Simulation summary

In2GaAlAs4 (#121), silicon substituting for gallium, 1 of 5 replaced by DFT-r2SCAN (remark: doubtful) → substitution energy 1.54 eV
Sr2Ag4GaSn3 (#21), sodium substituting for strontium, 1 of 6 replaced by BEEF-vdW → density of states within about 0.4 eV of the Fermi level 0.515 states/eV per atom
tetragonal WO3 (P4/ncc), Bi substituting for W, 1 in 8 by DFT (LDA) (remark: doubtful: it includes the strain energy of another functional's geometry) → substitution energy 9.04 eV
PtIn2 (Fm-3m), (311) surface, 3.8 Å film by r²SCAN+SOC → density of states within about 0.2 eV of the Fermi level 0.714 states/eV per atom
GeO (#29) by rVV10 → hole mass (harmonic mean over directions) 1.096 m_e
Ni3Sn (P63/mmc) by DFT-r2SCAN → density of states within about 0.2 eV of the Fermi level 0.573 states/eV per atom
theta-Al2O3 (C2/m) by rigid-ion Morse (force field) → volume 8.9 Å³/atom; vs measured: volume = 9.37 Å³/atom (diffraction)
GeSiS3 (#14), free-standing 2D crystal, 1 ML by r²SCAN+rVV10 → electron affinity 3.31 eV